| compound | symmetry | system | experiment | functional | remark | result |
|---|---|---|---|---|---|---|
| SiGe7 | Cm | - | - | PBEsol | - | calculated band gap 0.0 eV |
| Sn₈Co (101̄0) | P6̄2m | slab thickness = 13.9 Å | - | HSE06 | doubtful: it includes the strain energy of another functional's geometry | surface energy σ 0.3 J/m2 |
| scandium monosulfide | P6₃/mmc | yttrium substituting for scandium (YSc), sublattice concentration 1/18 | - | PBEsol | - | DOS near EF (about ±0.4 eV) 0.594 states/eV per atom |
| PtCoRuTa | Pmmm | rhodium substituting for cobalt (RhCo), sublattice concentration 1/8 | - | WC | - | DOS near EF (about ±0.4 eV) 0.747 states/eV per atom |
| Sc₃SeS₂ (001) | Immm | slab thickness = 16.7 Å | - | HSE06 | - | E_vac − EF 2.9 eV |
| double perovskite ReLa₂LiO₆ (010) | - | slab thickness = 11.3 Å | - | r²SCAN+rVV10 | doubtful: it includes the strain energy of another functional's geometry | surface energy σ 1.4 J/m2 |
| ordered Mg₀.₄Cd₀.₆Se₀.₄Te₀.₆ (100) | Imm2 | slab thickness = 4.5 Å | - | HSE06 | - | surface energy σ 0.2 J/m2 |
| BaAlGaO4 | P63 | - | - | WC | doubtful: it includes the strain energy of another functional's geometry | energy of mixing ΔE_mix (reference states: BaAl₂O₄ and BaGa₂O₄, both in space group P6322) 3.111 meV atom⁻¹ |
| Al₅W | P6₃22 | rhenium substituting for tungsten (ReW), Re doping level: 12.5% | - | r²SCAN+SOC | - | DOS near EF (about ±0.4 eV) 0.195 states/eV per atom |
| CuUBa₂O₆ (100) | I4/m | slab thickness = 8.5 Å | - | r²SCAN | - | surface energy σ 1.0 J/m2 |
| Cu₄Ni₃ | I4/mmm | neutral nickel vacancy (VNi) (next to 8 Cu and 4 Ni), 35-atom supercell, Ni-rich conditions | - | r²SCAN+rVV10 | doubtful: it includes the strain energy of another functional's geometry | formation enthalpy 1.2 eV |
| 1T-platinum ditelluride | - | - | volume = 24.43 Å³/atom (diffraction) | MACE-MPA-0 (machine-learned potential) | - | volume 26 A^3/atom |
| SnIn | P6̄m2 | - | - | LDA | doubtful: it includes the strain energy of another functional's geometry | formation energy from the elements 0.0 eV/atom |
| In₃AsS₃ | P1 | germanium substituting for arsenic (GeAs), sublattice concentration 1/4 | - | HSE06 | - | calculated maximum gap around the Fermi energy 0.736 eV; calculated E_LUMO − E_HOMO 0.000 eV |
| MgLiFrTe₂ | I4̄m2 | neutral magnesium vacancy (VMg), 25-atom host supercell, chemical potentials taken from the elemental phases | - | PBEsol | - | formation enthalpy 3.9 eV |
| In₂Rb₂As₂O (010) | C2/m | slab thickness = 4.3 Å | - | PBEsol | - | ionization potential (IP) 2.7 eV |
| Ca5SbP2 | I4/mcm | neutral Ca interstitial, 32-atom cell, from the pure elements | - | vdW-DF3-opt2 | doubtful: it includes the strain energy of another functional's geometry | formation enthalpy 2.1 eV |
| GaCo₄Mn₃ (100) | I4/mmm | slab thickness = 6.0 Å | - | HSE06 | - | DOS near EF (about ±0.2 eV) 0.308 states/eV per atom; DOS spin polarization near EF 2.13 %; maximum atom-resolved spin moment 3.902 Bohr magnetons |
| Sn₃BaO₄ | P6̄2c | - | - | r²SCAN+D3(BJ) | - | formation energy from the elements -1.9 eV/atom |
| MnHf₄ (110) | I4/m | slab thickness = 10.9 Å | - | r²SCAN | - | E_vac − EF 3.8 eV |
| ordered Sn₀.₃₇₅Ge₀.₆₂₅ | P4̄m2 | neutral germanium vacancy (VGe) (next to 4 Ge), 32-atom supercell, Sn-rich conditions | - | HSE06 | doubtful: it includes the strain energy of another functional's geometry | formation enthalpy 3.0 eV |
| IrCoLaGe₂ | I4̄m2 | neutral antisite lanthanum on the iridium sublattice (LaIr), supercell size: 25 atoms | - | r²SCAN+rVV10 | - | DOS near EF (about ±0.4 eV) 0.560 states/eV per atom |
| In₂Au₄Ba₃ | C2/m | - | - | PBEsol | - | DOS near EF (about ±0.4 eV) 0.629 states/eV per atom |
| ordered Ge₀.₆Si₀.₄ | C2/c | - | - | r²SCAN | - | lattice parameter a 5.577 angstrom; unit cell dimension b 27.81 angstrom; cell parameter along the c axis 3.944 angstrom |